DFT results

DFT-PBEsol gives gamma-Ge3N4 (Fd-3m, no. 227) an average volume per atom of 10.0 Å³/atom.
rigid-ion Morse (force field) predicts that MgZn4O5 (P3m1) (-0.5% biaxial strain in the (0001) plane) has an average volume per atom of 11.7 Å³/atom.
DFT-PBEsol gives Li6SnWS8 (P-42m, no. 111) an average volume per atom of 27.3 Å³/atom.
As measured, unstrained Na2Se (Fm-3m) has a volume of 26.31 Å³/atom (diffraction). DFT-PBEsol predicts that antifluorite Na2Se (-1% (110) biaxial strain) has an average volume per atom of 25.4 Å³/atom.
DFT-PBEsol gives NbZrO4 (P-4m2, no. 115) (-1.2% (001) biaxial strain) an average volume per atom of 10.5 Å³/atom.
DFT-PBE predicts that LaBi2O4Br (P4/mmm, no. 123) has an average volume per atom of 19.1 Å³/atom.
PBE+D3(BJ) predicts that SnMoS4 (P-6m2) has an average volume per atom of 19.5 Å³/atom.
DFT-PBEsol gives HfTaN2 (P-6m2, no. 187) (uniaxial [0001] strain of +1%) an average volume per atom of 10.9 Å³/atom.
DFT-PBEsol predicts that ordered Zr0.125Ti0.875Si (Amm2, no. 38) has an average volume per atom of 14.7 Å³/atom.
When AlSb (F-43m) is measured, the volume is 28.86 Å³/atom (diffraction). PBE+D3 predicts that zinc-blende AlSb has an average volume per atom of 29.6 Å³/atom.
PET-MAD-S 1.6 (machine-learned potential) gives TiMoP (Pmn21, no. 31) (-1.2% (001) biaxial strain) an average volume per atom of 14.0 Å³/atom.
In the lab, AlTaO4 (Pbcn) shows a volume of 10.06 Å³/atom (diffraction). DFT-PBEsol gives AlTaO4 (Pbcn, no. 60) an average volume per atom of 10.0 Å³/atom.
PET-OMat-S (machine-learned potential) predicts that MnFe3PdNi3 (P4mm) has an average volume per atom of 12.1 Å³/atom.
DFT-r2SCAN predicts that ordered Mg0.5Zn0.5O (P-4m2, no. 115) (-1.6% (110) biaxial strain) has an average volume per atom of 11.7 Å³/atom.
DFT (LDA) predicts that yellow InI3 has an average volume per atom of 40.0 Å³/atom.
DFT-PBE predicts that KLiO (P63/mmc, no. 194) has an average volume per atom of 14.3 Å³/atom.
DFT-PBE predicts that CuZr (Cm, no. 8) has an average volume per atom of 17.6 Å³/atom.
In experiments on Al (Fm-3m), the volume is 16.41 Å³/atom (diffraction). DFT (LDA) predicts that Al (Fm-3m) has an average volume per atom of 15.8 Å³/atom.
DFT-PBEsol predicts that Al3PAs2 (Imm2, no. 44) (uniaxial [010] strain of -1%) has an average volume per atom of 21.9 Å³/atom.
PET-OMat-S (machine-learned potential) gives Ga6As3PSb2 (P1, no. 1) (+1.5% (001) biaxial strain) an average volume per atom of 25.8 Å³/atom.
In experiments on Rh5B4 (P63/mmc) at ambient pressure, the volume is 10.72 Å³/atom (diffraction). DFT-PBEsol predicts that Rh5B4 (P63/mmc) (at 15 GPa) has an average volume per atom of 10.1 Å³/atom.
DFT-PBE predicts that Sn5Si3 (P3m1) has an average volume per atom of 30.0 Å³/atom.
MACE-MPA-0 (machine-learned potential) predicts that MnFePtNi (P4mm, no. 99) has an average volume per atom of 13.3 Å³/atom.
SevenNet-l3i5 (machine-learned potential) predicts that Ba2SrTi3O9 (Amm2) has an average volume per atom of 13.1 Å³/atom.